PBEsol run on rhombohedral Li₂ZrWO₆ (space group R3), (0001) in-plane biaxial strain of -1% (remark: doubtful: the result may have an error that comes from the set-up or the analysis) finished: average electron effective mass = 1.26 m_0
optB88-vdW run on trigonal In₂Al₅BN₈ (space group P3m1), at a pressure of 3 GPa finished: theoretical band gap = 1.12 eV
PBEsol run on cubic potassium hexachlorostannate(IV) finished: E_form = -1.54 eV/atom [experimental value: formation enthalpy -1518 kJ/mol (single crystal, 298 K)]
rev-vdW-DF2 run on Ta2Si4C3Ge3 (space group P3m1) finished: average volume per atom = 15.5 Å³ per atom
r²SCAN run on stannite-type copper iron tin selenide finished: largest single-site spin moment (m_max) = 3.278 μ_B
RPBE run on zincblende aluminium phosphide (space group F4̄3m), (001) in-plane biaxial strain of +1.5% finished: average volume per atom = 21.6 Å³ per atom
PBE run on tetragonal barium iron tantalate (space group P4/mmm), biaxially strained by -3% in the (001) plane, cell otherwise fixed (remark: not the ground state) finished: average nearest-neighbour interatomic distance = 2.124 Å, minimum first-shell distance around Ta = 1.958 Å, longest Ta–neighbour distance in the first coordination sphere = 1.986 Å
revPBE run on orthorhombic CoFe₇B₄ (space group Cmm2) finished: total magnetic moment per atom = 1.11 μB per atom
r2SCAN+D3(BJ) run on hcp Cd (space group P63/mmc) finished: density of electronic states g(E) within roughly 0.2 eV on either side of the Fermi level = 0.204 states/eV per atom, Fermi velocity averaged over the Fermi surface = 15.03 10⁵ m/s
MACE-MPA-0 (machine-learned potential) run on monoclinic Zr₃NiSi₄ (space group Pm) (remark: without LO-TO splitting) finished: highest optical phonon frequency at Γ = 391 cm-1
SevenNet-0 (machine-learned potential) run on monoclinic ordered PbS₀.₅Te₀.₅ (space group C2/m), R3̄m atomic arrangement finished: energy relative to the C2/m ordering = -11.48 meV atom⁻¹
PBEsol run on orthorhombic europium dihydride (space group Pnma), (001) in-plane biaxial strain of +1.5% finished: longest H–neighbour distance in the first coordination sphere = 2.918 Å, strain perpendicular to the (001) plane = -1.019 %
SevenNet-l3i5 (machine-learned potential) run on tetragonal MnFePt₆ (space group P4/mmm) finished: shear modulus (VRH average) = 89.92 GPa, VRH-averaged elastic modulus E = 236.2 GPa, C11 = 387.2 GPa, C12 = 97.07 GPa, C13 = 161.4 GPa, C33 = 288.8 GPa
r²SCAN run on rhombohedral Zr₃Si₃N₈ (space group R3) finished: a = 9.243 Å, c-axis lattice parameter = 6.717 Å, D_calc = 4.712 g/cm³, average nearest-neighbour interatomic distance = 1.802 Å, minimum first-shell distance around N = 1.699 Å, longest N–neighbour distance in the first coordination sphere = 1.976 Å
r²SCAN run on cubic aluminium nitride (space group F4̄3m), under uniaxial strain of +2% in the [001] direction finished: total (electronic + ionic) dielectric constant = 8.1 [experimental value: AlN (F-43m): static permittivity 8.07 (film, from the ellipsometric dielectric function)]
PBEsol run on Cd2Zn3S3Te2 (space group R3m), -0.5% biaxial strain in the (11-20) plane finished: average volume per atom = 24.6 Å³ per atom
RPBE run on tetragonal palladium monoselenide (space group P4₂/m), under uniaxial strain of -3.6% in the [110] direction finished: density of electronic states g(E) within roughly 0.4 eV on either side of the Fermi level = 0.219 states/eV per atom
PW91 run on tetragonal bismuth orthotantalate (space group I4₁/amd) finished: theoretical direct gap Eg,dir = 3.441 eV [experimental value: BiTaO4 (P-1): band gap 3.06 eV (powder, UV-vis diffuse reflectance)]
PW91+SOC run on MgCu2-type SrAl₂ finished: density of electronic states g(E) within roughly 0.2 eV on either side of the Fermi level = 0.510 states/eV per atom
CHGNet 0.3.0 (machine-learned potential) run on monoclinic copper germanium sulphide (space group Cc), (001) in-plane biaxial strain of +1% finished: average volume per atom = 18.8 Å³ per atom
PBE run on orthorhombic VW (space group Cmmm), (001) in-plane biaxial strain of -1% finished: average volume per atom = 14.6 Å³ per atom
PBEsol run on HfTi3Si4 (space group Pmmm), -0.5% biaxial strain in the (010) plane (remark: doubtful) finished: energy relative to the unstrained structure = 0.602 meV atom⁻¹
HSE06 run on tetragonal Pb₂HfTiO₆ (space group I4/m), (001) in-plane biaxial strain of -2.25% (remark: doubtful: the step to a band edge, which was taken from another method's bands, may not hold here) finished: theoretical band gap = 3.37 eV
PBE run on ZrHfO4 (space group P-4m2), at 6 GPa finished: wavenumber of the lowest-lying optical phonon at the Brillouin zone centre (negative if imaginary) = 98.29 cm-1